Benchmark for Y3Ir (Pnma)

### Debye temperature
| source | value | notes |
|---|---|---|
| r2SCAN meta-GGA | 190 K | calculated |
| measured | 197 K | cementite Fe3C-type orthorhombic, ceramic, calorimetric, low-temperature heat capacity fit |

### Band gap
| source | value | notes |
|---|---|---|
| optPBE-vdW | 0.00 eV | calculated |
| DFT-LDA | 0.00 eV | calculated |
| TM | 0.00 eV | calculated |
| GGA-PBEsol | 0.00 eV | calculated |
| r2SCAN meta-GGA | 0.00 eV | calculated |
| HSE06 hybrid DFT | 0.00 eV | calculated |
| r2SCAN+SOC | 0.00 eV | calculated |
| measured | 0 eV | metallic, no gap |